DFT results

We ran HSE06@PBE on a sheet of BaSnF4 (P4/nmm) (2 layers) and found that its computed energy gap is 4.37 eV.
In the lab, bulk Ca1 Mg1 Si1 (Pnma) shows a band gap of 0.26 eV (photoemission). We ran DFT (PBE) on a (0 1 0)-oriented surface of Ca1 Mg1 Si1 (Pnma, orthorhombic) (6.6 Å thick film) (remark: doubtful: the gap is so narrow that the bands may be crossed or inverted) and found that its computed energy gap is 0.11 eV.